Benchmark for orthorhombic K2Mn2(SO4)3

Volume: measured: 13.47 Å³/atom (diffraction) | calculated: r²SCAN+U 13.51 Å³/atom